Simulation summary

crystal  symmetry  system  functional  remark  static dielectric constant κ  experiment
Ba2AgAs  #166  -  GGA-PBEsol  doubtful  19  -
AlSiCN  P3m1  +1.2% biaxial strain in the (0001) plane  GGA-PBEsol  -  10  -
Ga2Te5  #87  -  GGA-PBEsol  doubtful  25  -
BaSr3SbBr5  #44  -  GGA-PBEsol  -  9  -
RbBrCl2  #194  -  r²SCAN  -  6  -
NaCl-type BaO  -  +1.2% equibiaxial strain in (001)  r²SCAN  -  92  unstrained BaO (Fm-3m): static permittivity = 31.1 (two-terminal capacitance at 1 MHz)
Cs3RbAu2P2  #6  -  r²SCAN  doubtful  14  -
MgGeS2  #166  -  GGA-PBEsol  doubtful  83  -
Rb2GeCl2Br4  #12  -  GGA-PBEsol  doubtful  8  -
AgSbF6  #148  under an applied pressure of 6 GPa  r²SCAN  -  5  -
Cs2CuAuO4  #38  -  GGA-PBEsol  doubtful  7  -
Ga2Se3  I41md  +2.4% biaxial strain in the (001) plane, other dimensions held  GGA-PBEsol  -  9  -
Hf2GeTiO8  #35  -  r²SCAN  doubtful: two programs disagree under PBEsol  44  -
Cs2ZnSiTe4  #121  -  GGA-PBEsol  -  10  -
ZnCdGa4O8  #12  +1.2% [001]/[010] shear strain  GGA-PBEsol  doubtful  13  -
RbBe2BO3F2  #155  -  r2SCAN+D3(BJ)  -  5  -